First-principles data

yttrium tantalum germanide (YTaGe) in P4/nmm by r2SCAN → shear modulus 62 GPa, Young's modulus 158 GPa
zinc-blende beryllium telluride by r2SCAN+rVV10 → density 5.06 g/cm³, energy above competing phases -461 meV/atom, cohesive energy 3.66 eV/atom [experimental value: density = 5.09 g/cm³ (zincblende, calculated (X-ray) density), cohesive energy = 661 kJ/mol (heats of formation)]
ordered MgTe0.75Se0.25 in P-4m2 by r2SCAN → formation energy -1.1 eV/atom
Ba2TeSe2 in I4/mmm by r2SCAN+rVV10 → density 5.46 g/cm³, energy above competing phases 30 meV/atom, cohesive energy 4.36 eV/atom
rock-salt calcium sulphide in Fm-3m by r2SCAN → bulk modulus 61 GPa [experimental value: bulk modulus = 56.7 GPa (oldhamite, XRD under pressure)]
lithium aluminum titanium oxide (LiAlTiO4) in P4322, (001) face by r2SCAN → ionization potential 6.4 eV
scheelite-type potassium pertechnetate by r2SCAN → volume 17 Å³/atom [experimental value: volume = 16.99 Å³/atom (diffraction)]
intermetallic V3WIr4 in Cmmm by r2SCAN → bulk modulus 305 GPa
lithium hafnium selenide (Li2HfSe3) in C2/m, (10-1) face by r2SCAN+rVV10 → surface energy 0.6 J/m2
calcium vanadium oxide (CaV3O6) in C2 by r2SCAN+U → magnetic moment 0.0 μB/atom
intermetallic NiRu3Ga4 in Pmmm by r2SCAN, harmonic → lowest optical phonon at Γ (negative if imaginary) by r2SCAN 80 cm⁻¹, highest phonon at Γ without the LO shift by r2SCAN 287 cm⁻¹, lowest phonon among the waves that double the cell (negative if imaginary) by r2SCAN 54 cm⁻¹, most imaginary phonon (negative, or 0 if there is none) by r2SCAN 0 cm⁻¹, top of the phonon spectrum by r2SCAN 293 cm⁻¹, mean phonon frequency by r2SCAN 173 cm⁻¹
zinc beryllium telluride (ZnBeTe2) in I-42d by r2SCAN → density 5.38 g/cm³, energy above competing phases 7 meV/atom, cohesive energy 2.96 eV/atom